First-principles data

The (0 1 0) face of Ta2NbP (Cmcm, orthorhombic) (4.8 Å thick film) was studied in HSE06, where its WF equals 4.33 eV.
Within PET-MAD-S 1.6+D3(BJ) (machine-learned potential), ordered Sn0.5Ge0.5Te2 (I-4, tetragonal) is found to have a polycrystalline shear modulus in the Voigt-Reuss-Hill approximation of 11.78 GPa, an aggregate Young's modulus Y (VRH) of 29.34 GPa, a stiffness matrix element C11 of 28.59 GPa, a stiffness matrix element C12 of 7.35 GPa, a stiffness matrix element C13 of 19.47 GPa and a stiffness matrix element C33 of 35.92 GPa.
Within HSEsol+SOC, IrRh3 (Pmmm, orthorhombic) is found to have an average DOS within approximately ±0.2 eV of the Fermi level of 0.898 states/eV per atom and a mean Fermi speed of 5.343 10⁵ m/s.
Within r2SCAN50, a magnesium-on-indium substitution (site 4 of 6) in In6GaPAs6 (Imm2, orthorhombic) (1 out of 12) (remark: doubtful) is found to have a net spin magnetization integrated over the cell of 0.000 μB and a highest spin magnetic moment among all atomic sites of 0.000 μB.
When undoped Ca3SiO (Imma) is measured, the band gap is 0.87 eV (powder, diffuse reflectance). Within HSE06, a palladium-on-calcium substitution (10-fold site) in Ca3SiO (Imma, orthorhombic) (1 out of 18) is found to have a computed max. energy gap near EF of 0.573 eV and a computed energy separation between the highest filled and lowest empty states of 0.000 eV.
The (1 0 0) face of MgPbSe2 (C2/m, monoclinic) (10.1 Å thick film) was studied in WC (remark: doubtful: it includes the strain energy of another functional's geometry), where its specific surface energy equals 0.79 J/m2.
Within PBEsol, a neutral vacant calcium site in Ca3Y3AgS8 (R-3m, rhombohedral) (30-atom supercell, referenced to the pure elements) (remark: doubtful) is found to have an E_f of 4.20 eV.
The (010) surface of Cd3Zn2S3Te2 (Cm) (6.3 Å film) was studied in r2SCAN, where its specific surface energy equals 0.37 J/m2.